Ni6SnV (space group P4/mmm, no. 123) | PET-OMat-S (machine-learned potential) | C44 96.72 GPa | ν_VRH 0.307 | polycrystalline longitudinal elastic wave velocity v_l 5.648 km s⁻¹ | transverse acoustic velocity v_T in polycrystalline form 2.983 km s⁻¹ | Debye temperature from elastic wave velocities 433.0 K
C4Si3Ta (space group R3m, no. 160) | PET-OMAD-S (machine-learned potential) (remark: doubtful: the cell is unstable against strain in DFT) | C44 55.35 GPa | ν_VRH 0.289 | polycrystalline longitudinal elastic wave velocity v_l 7.704 km s⁻¹ | transverse acoustic velocity v_T in polycrystalline form 4.193 km s⁻¹ | Debye temperature from elastic wave velocities 621.0 K
PdNi2Ge4 (space group R-3m) | MACE-MPA-0 (machine-learned potential) | C44 53.38 GPa | ν_VRH 0.345 | polycrystalline longitudinal elastic wave velocity v_l 4.659 km s⁻¹ | transverse acoustic velocity v_T in polycrystalline form 2.267 km s⁻¹ | Debye temperature from elastic wave velocities 302.9 K
BaCs2H4 (space group I4/mmm, no. 139) | PET-MAD-S 1.6+D3(BJ) (machine-learned potential) | C44 6.99 GPa | ν_VRH 0.231 | polycrystalline longitudinal elastic wave velocity v_l 2.741 km s⁻¹ | transverse acoustic velocity v_T in polycrystalline form 1.621 km s⁻¹ | Debye temperature from elastic wave velocities 172.3 K
SrAgSb (space group P-6m2) | MACE-MPA-0 (machine-learned potential) | C44 18.29 GPa | ν_VRH 0.253 | polycrystalline longitudinal elastic wave velocity v_l 3.327 km s⁻¹ | transverse acoustic velocity v_T in polycrystalline form 1.913 km s⁻¹ | Debye temperature from elastic wave velocities 204.1 K [experiment: SrAgSb (P63/mmc): longitudinal speed of sound = 3.803 km/s (polycrystal, 295 K, ultrasonic pulse), transverse speed of sound = 2.236 km/s (polycrystal, 295 K, ultrasonic pulse), Debye temperature = 243 K (polycrystal, from elastic constants, from room-temperature ultrasonic sound velocities)]
RhNi2Al3 (space group P4/mmm) | PET-OMat-S (machine-learned potential) | C44 113.7 GPa | ν_VRH 0.298 | polycrystalline longitudinal elastic wave velocity v_l 6.397 km s⁻¹ | transverse acoustic velocity v_T in polycrystalline form 3.429 km s⁻¹ | Debye temperature from elastic wave velocities 490.4 K
Au3Y4Zn (space group P4/mmm, no. 123) | PET-MAD-S 1.6 (machine-learned potential) | C44 31.91 GPa | ν_VRH 0.321 | polycrystalline longitudinal elastic wave velocity v_l 3.599 km s⁻¹ | transverse acoustic velocity v_T in polycrystalline form 1.846 km s⁻¹ | Debye temperature from elastic wave velocities 216.2 K
Ca2Rh (space group Fm-3m, no. 225) | PBEsol | C44 7.79 GPa | ν_VRH 0.339 | polycrystalline longitudinal elastic wave velocity v_l 4.122 km s⁻¹ | transverse acoustic velocity v_T in polycrystalline form 2.037 km s⁻¹ | Debye temperature from elastic wave velocities 228.6 K